formula & symmetry & system & functional & remark & E_vac − E_CBM [eV] & experiment \\
\hline
β-AlGaO3 & C2/m & (001) face, 11.2 Å film & HSE06@PBE & - & 5.25 & - \\
ordered Ge0.5Si0.5O2 & P-42_1m & (100) face, 4.4 Å film & PBEsol & - & 4.18 & - \\
orthorhombic Br3CsPb & Pnma & (010) face, 9.1 Å film & PBEsol & - & 2.74 & - \\
TiNiSi & F-43m & (110) surface, 3.9 Å film & PBEsol & - & 4.07 & - \\
rock-salt SSr & - & (110) face, 10.7 Å film & PBE0@PBE & - & 1.48 & - \\
PtS2 & P-3m1 & free-standing 2D crystal, 4 layers & r²SCAN+rVV10 & - & 5.00 & - \\
ClCuPSb & P3m1 & free-standing 2D crystal, 1 layer & PBE+D3(BJ) & doubtful & 5.53 & - \\
ordered PbS0.6Se0.4 & R-3m & (11-20) face, 4.2 Å film & PBEsol & - & 3.18 & - \\
Na4SSe & P4/mmm & (101) surface, 3.8 Å film & HSE06@PBE & - & 1.59 & - \\
HfS4Sn & Imma & (110) face, 7.7 Å film & PBE & - & 5.39 & - \\
AlN & Fm-3m & (001) surface, 10.1 Å film & r²SCAN+rVV10 & - & 1.17 & AlN (phase not stated): electron affinity 1.9 eV (clean surface, approximate) \\
ordered Cd0.25Zn0.75O & P3m1 & (11-20) face, 6.6 Å film & HSEsol & - & 4.52 & - \\
corundum-type In2O3 & R-3c & (0001) surface, 9.7 Å film & rVV10 & - & 5.15 & In2O3 (Ia-3): electron affinity 4.5 eV \\
rhombohedral GeSe & - & (11-20) face, 3.9 Å film & LDA & - & 4.22 & GeSe (Pnma): electron affinity 4.27 eV (ionisation energy less the band gap) \\
ReS4V & - & free-standing 2D crystal & MS2 & - & 4.61 & - \\
Sb2SnTe4 & R-3m & free-standing 2D crystal, 2 layers & r²SCAN+rVV10 & - & 4.25 & - \\
scheelite GeHfO4 & - & (001) face, 10.5 Å film & PBE & - & 3.96 & - \\
La4OS5 & Cm & (010) face, 6.4 Å film & PBE+D3(BJ) & - & 2.42 & - \\
2H-S2Sn & P-3m1 & free-standing 2D crystal, 1 layer & HSE03 & - & 5.02 & S2Sn (P-3m1): electron affinity 4.2 eV \\
O5Ta2 & Pmmn & (010) face, 19.5 Å film & PBEsol & - & 4.73 & O5Ta2 (phase not stated): electron affinity 3.3 eV \\
Ge3SSeTe & Cm & (010) surface, 8.0 Å film & PBE & - & 4.18 & - \\
SnS & - & sheet & revPBE & - & 3.01 & - \\
Sn2PtS4Se2 & - & P substituting for Se in a sheet, 1 in 6 & HSE06 & - & 5.46 & - \\
rock-salt PbTe & Fm-3m & (001) face, 12.9 Å film & rev-vdW-DF2 & - & 3.69 & PbTe (Fm-3m): electron affinity 4.7 eV \\